Computed values

With r2SCAN, we obtain for the (100) surface of P2 S6 Th1 (P4$_{2}$/m) (13.9 Å film) an average nearest-neighbour interatomic distance of 2.112 Å, a separation of the film's two opposite outermost atomic planes of 11.94 Å and a shortest interatomic distance of 2.009 Å.
Calculations on a Te substitutional on Se (site 1 of 3) in ordered NbMoS$_{2.5}$Se$_{1.5}$ (P1) (1 in 6) with r2SCAN yield a density of states within about 0.4 eV of the Fermi energy of 0.544 states/eV per atom.
Calculations on the (001) surface of K2MgH4 (I4/mmm) (13.4 Å film) with PBEsol+D3(BJ) yield a calculated minimum direct band gap of 2.893 eV.
With AM05, we obtain for a Zn substitutional on Al in MoSi2-type Au$_{2}$Al (I4/mmm) (1 in 16) a density of states within about 0.4 eV of the Fermi energy of 0.252 states/eV per atom.
Calculations on Gd1 Ni1 O3 (R$\bar{3}$c) with PBEsol+U yield a density of states within about 0.4 eV of the Fermi energy of 0.337 states/eV per atom, a spin polarisation in the vicinity of the Fermi level of -8.83 % and a largest local spin magnetic moment μ$_{spin}$ of 6.855 μB.
Measurements on undoped ZnTe (F-43m) find a band gap of 2.26 eV. Calculations on a Cd substitutional on Zn in zinc blende ZnTe (6.25% Cd) with MS-PBEl yield a calculated widest DOS gap near the Fermi level E$_{F}$ of 1.318 eV and a calculated energy gap between occupied and unoccupied states of 1.318 eV.
With r2SCAN, we obtain for the (100) surface of Al5 Ni4 Ru1 (C2/m) (17.8 Å film) an average nearest-neighbour interatomic distance of 2.440 Å, a separation of the film's two opposite outermost atomic planes of 16.50 Å and a shortest interatomic distance of 2.333 Å.
With HISS, we obtain for Br6 Cu1 Zr1 (C2) (remark: doubtful) a calculated widest DOS gap near the Fermi level E$_{F}$ of 2.378 eV.
Calculations on the (11$\bar{2}$0) surface of ordered Mg$_{0.25}$Hg$_{0.75}$Se$_{0.25}$Te$_{0.75}$ (R3m) (6.8 Å film) with PBEsol yield a valence band maximum below the vacuum level of 5.2 eV.
With GAM, we obtain for Ca1 Cu3 Ge3 O12 Si1 (R$\bar{3}$) an electron band mass of 4.20 m0.
In experiments on Ba2MnS3 (Pnma), the ordered moment is 3.38 μB (orthorhombic Pnma, single crystal, for Mn, 4 K, single-crystal neutron diffraction). With r2SCAN+rVV10, we obtain for Ba2MnS3 (Pnma) (remark: not the ground state) a largest local spin magnetic moment μ$_{spin}$ of 4.315 μB.
With AM05, we obtain for an As substitutional on Ge in Au2 Ca1 Ge2 (I4/mmm) (1 in 10) a density of states within about 0.4 eV of the Fermi energy of 0.302 states/eV per atom.
Calculations on a neutral Pt vacancy (next to 4 Sb and 2 Sn) in Pt2SnSb3 (Pm) (24-atom cell, from the pure elements) with LDA (remark: doubtful: it includes the strain energy of another functional's geometry) yield an energy of formation of 2.7 eV.
Measurements on AlP (F-43m) find a band gap of 2.52 eV (zincblende, 300 K, indirect). With B3LYP+SOC, we obtain for B3 AlP a calculated VBM–CBM gap of 3.0 eV.
With PBEsol, we obtain for the (010) surface of C2 O1 Zr3 (C2/m) (14.7 Å film) a density of states within about 0.2 eV of the Fermi energy of 0.345 states/eV per atom.
Calculations on a neutral Ag-on-Mg antisite in Mg2Ag5Cu (Pbam) (32-atom cell, from the pure elements) with PBEsol yield an energy of formation of 0.6 eV.